Simulation summary

hybrid DFT (HSE06) predicts that monoclinic S2 Se4 Te1 Zn7 [#8] (+3.6% shear strain between [001] and [010]) has a calculated bandgap of 1.85 eV. In the lab, O1 Zn1 (P63mc) shows a band gap of 3.2 eV (bulk). DFT (PBEsol) predicts that O1 Zn1 has a calculated bandgap of 0.70 eV. DFT (LDA) gives orthorhombic Mg1 N2 Ti1 [#59] a calculated bandgap of 0.77 eV. evGW0@r2SCAN predicts that tetragonal Be1 Cd1 Se4 Zn2 [#111] has a calculated bandgap of 2.76 eV. HSE06+D3(BJ) predicts that HfZrSnS6 [Cm] (-1% biaxial strain in the (001) plane) has a calculated bandgap of 1.34 eV. hybrid DFT (HSE06) gives orthorhombic Hg1 S1 Te2 Zn2 [#44] a calculated bandgap of 1.08 eV. revM06 gives rhombohedral La1 P1 Se1 Sr1 [#160] (-0.8% biaxial strain in the (0001) plane) a calculated bandgap of 2.89 eV. HSE03 gives rhombohedral Ga3 Mn1 Ru4 [#166] (on the lattice of MnCo4Ga3) a calculated bandgap of 0.00 eV. In experiments on unstrained SnS2 (4-layer polytype, P63mc), the band gap is 2.22 eV (optical absorption). GW (G₀W₀@PBE) gives 4H-SnS2 (+1.5% biaxial strain in the (0001) plane) a calculated bandgap of 1.95 eV. hybrid DFT (HSE06) gives trigonal Mo2 S1 Se3 [#164] a calculated bandgap of 0.00 eV. QSGW gives rocksaline MgMoN2 a calculated bandgap of 1.42 eV. hybrid DFT (HSE06) predicts that Li3MoS3F3 [R3] has a calculated bandgap of 1.26 eV. hybrid DFT (HSE06) gives scheelite-type SrZnF4 a calculated bandgap of 7.50 eV. WC predicts that RuPdNi2Si2 [P4mm] has a calculated bandgap of 0.00 eV. DFT (r2SCAN) gives tetragonal Al2 Cu2 Ni1 Rh1 Ta2 [#115] a calculated bandgap of 0.00 eV. DSH gives orthorhombic Cl3 K2 Tl1 [#71] a calculated bandgap of 6.58 eV.